{"formula": "MnFe3Pt2Ni2", "sg": "Amm2", "xc": "LAK", "remark": "doubtful: it includes the strain energy of another functional's geometry", "enthalpy of formation [eV atom⁻¹]": -0.23}
{"formula": "AsBiSe2Te", "case": "nanosheet, double layer, interlayer rotation 180°, Te at the Bi top site", "xc": "LDA", "remark": "doubtful", "CBM depth below vacuum [eV]": 5.38}
{"formula": "Ge4S2SeTe", "sg": "Pm, No. 6", "case": "superlattice, 1/1 stacking", "xc": "r2SCAN0", "computed bandgap energy [eV]": 1.09}
{"formula": "NiPtSe2", "case": "nanosheet, bilayer, 0° twist, Se atop Ni", "xc": "PBE+D3(BJ)", "a-axis length [Å]": 3.640, "average nearest-neighbor distance ⟨dNN⟩ [Å]": 2.372, "height difference Δz between the highest and lowest atoms [Å]": 10.17, "distance between the centres of the two layers [Å]": 6.493}
{"formula": "Li4Ag2BiSb", "sg": "P-4m2", "case": "1 + 1 superlattice", "xc": "PET-OMat-S (machine-learned potential)", "B0 [GPa]": 42}
{"formula": "rhombohedral Bi", "sg": "R-3m", "experiment": "volume = 35.38 Å³/atom (diffraction)", "xc": "r2SCAN", "V/N [Å3/atom]": 36.7}
{"formula": "AlGaP2", "sg": "P-4m2", "case": "2 + 2 superlattice", "xc": "PBE", "V/N [Å3/atom]": 20.9}
{"formula": "ordered Cs0.5Rb0.5O", "sg": "Pmmn, No. 59", "case": "superlattice, 3/3 stacking", "xc": "PBEsol", "V/N [Å3/atom]": 23.5}
{"formula": "BiSbTe3", "case": "sheet, two layers, turned 180°, Te over Te", "xc": "HSE06", "computed bandgap energy [eV]": 1.00}
{"formula": "ordered GaSe0.5S0.5", "case": "nanosheet, double layer, interlayer rotation 180°, S at the Ga top site", "xc": "PBE+D3(BJ)", "interlayer binding energy of the bilayer [J/m^2]": 0.288}
{"formula": "KLaSb", "sg": "Imm2, No. 44", "xc": "MACE-MPA-0 (machine-learned potential)", "Hill-averaged shear modulus GH [GPa]": 15.64, "Young's modulus (Voigt–Reuss–Hill average) [GPa]": 40.43, "highest phonon frequency at q = 0 for the cell used in the calculation [cm-1]": 160.2}
{"formula": "InSe", "case": "nanosheet, bilayer, 180° twist, Se above a hollow site", "xc": "LDA", "computed Eg (direct) [eV]": 0.891}
{"formula": "NbRu2Ti", "sg": "P4/mmm, No. 123", "xc": "PBE", "V/N [Å3/atom]": 15.2}
{"formula": "MoSe2", "case": "sheet, two layers, parallel, Se over Mo", "xc": "LDA (VWN)", "computed bandgap energy [eV]": 1.05}
{"formula": "MoTe2", "case": "nanosheet", "xc": "optB86b-vdW", "ionization potential [eV]": 5.06}
{"formula": "AgAuO4Y2", "sg": "P-6m2, No. 187", "xc": "SevenNet-0 (machine-learned potential)", "V/N [Å3/atom]": 17.1}
{"formula": "In3NPAs", "sg": "P3m1", "xc": "PBE+D3(BJ)", "computed bandgap energy [eV]": 0.00}
{"formula": "BaCaClN", "sg": "R3m, No. 160", "xc": "PBE", "remark": "doubtful", "mean nearest-neighbour (NN) distance of barium for a coordination number of 3 [Å]": 2.680}
{"formula": "hexagonal FeTe", "xc": "PBE", "computed bandgap energy [eV]": 0.00}
{"formula": "TaS2", "case": "sheet", "xc": "rev-vdW-DF2", "electron work function [eV]": 6.14}
{"formula": "CNTaW", "sg": "P3m1, No. 156", "case": "superlattice, 1/1 stacking", "xc": "LDA", "crystallographic density Dx [g cm⁻³]": 13.00, "average nearest-neighbor distance ⟨dNN⟩ [Å]": 1.963, "a-axis length [Å]": 3.099, "mean nearest-neighbour (NN) distance of nitrogen for a coordination number of 4 [Å]": 2.056, "mean nearest-neighbour (NN) distance of carbon for a coordination number of 4 [Å]": 2.028}
{"formula": "MoSTe", "case": "nanosheet", "xc": "r2SCAN+rVV10", "remark": "doubtful", "CBM depth below vacuum [eV]": 4.93}
{"formula": "ordered Sn0.5Ge0.5O2", "sg": "P-42_1m, No. 113", "case": "superlattice, 2/2 stacking", "xc": "PBEsol", "V/N [Å3/atom]": 10.8}
{"formula": "SSeSn", "case": "nanosheet, bilayer, 0° twist, Se atop Se", "xc": "PBE+D3(BJ)", "computed bandgap energy [eV]": 0.82}